Within DFT-HSE06, P on the Sb site (P_Sb) in Al7As5Sb2 (I-4m2, No. 119) (1 in 4) is found to have a calculated largest energy gap near the Fermi level of 1.618 eV and a calculated E_LUMO − E_HOMO of 1.618 eV.
Within DFT-HSE06, Sb on the P site (Sb_P) (site 2 of 2) in CsP2H3O6 (P-1, No. 2) (1 in 4) is found to have a calculated largest energy gap near the Fermi level of 5.247 eV and a calculated E_LUMO − E_HOMO of 5.247 eV.
B on the Ge site (B_Ge) in clinopyroxene MgGeO3 (C2/c, No. 15) (1 in 8) was studied in DFT-r2SCAN (remark: doubtful), where its calculated largest energy gap near the Fermi level equals 2.770 eV. In the lab, undoped MgGeO3 (Pbca) shows an optical gap of 5.68 eV (polycrystal, 295 K, diffuse reflectance).
NaSr4B3N6 (Im-3m) was studied in DD-RSH-CAM, where its calculated largest energy gap near the Fermi level equals 4.093 eV and its calculated E_LUMO − E_HOMO equals 4.093 eV.
Within HSEsol, RbGeVCl6 (P312, No. 149) (remark: doubtful) is found to have a calculated largest energy gap near the Fermi level of 1.553 eV.
Within DFT-HSE06, Rb2TiCl4Br2 (I4/mmm) is found to have a calculated largest energy gap near the Fermi level of 3.113 eV and a calculated E_LUMO − E_HOMO of 3.113 eV.
ZnGeSn2O6 (R3, No. 146) was studied in DFT-HSE06, where its calculated largest energy gap near the Fermi level equals 2.082 eV and its calculated E_LUMO − E_HOMO equals 2.082 eV.
A neutral O-site vacancy (V_O) in KCrO2 (P6_3/mmc, No. 194) (32-atom cell) was studied in TM (remark: not the ground state; doubtful: the run may have ended in a false, metastable or unconverged electronic or spin state), where its calculated largest energy gap near the Fermi level equals 0.965 eV and its calculated E_LUMO − E_HOMO equals 0.965 eV.
Within r²SCAN0+SOC, Ti substituting for Zr in PbZrO3 (Pbam) (1 in 8) is found to have a calculated largest energy gap near the Fermi level of 4.630 eV and a calculated E_LUMO − E_HOMO of 4.630 eV.
BaCuPS4 (I-4, No. 82) was studied in HISS, where its calculated largest energy gap near the Fermi level equals 3.696 eV and its calculated E_LUMO − E_HOMO equals 3.696 eV.
Ge7S3Se4 (Cm, No. 8) was studied in WC, where its calculated largest energy gap near the Fermi level equals 0.216 eV and its calculated E_LUMO − E_HOMO equals 0.216 eV.
Within DFT-HSE06, PbGaBO4 (Pnma, No. 62) is found to have a calculated largest energy gap near the Fermi level of 4.306 eV and a calculated E_LUMO − E_HOMO of 4.306 eV.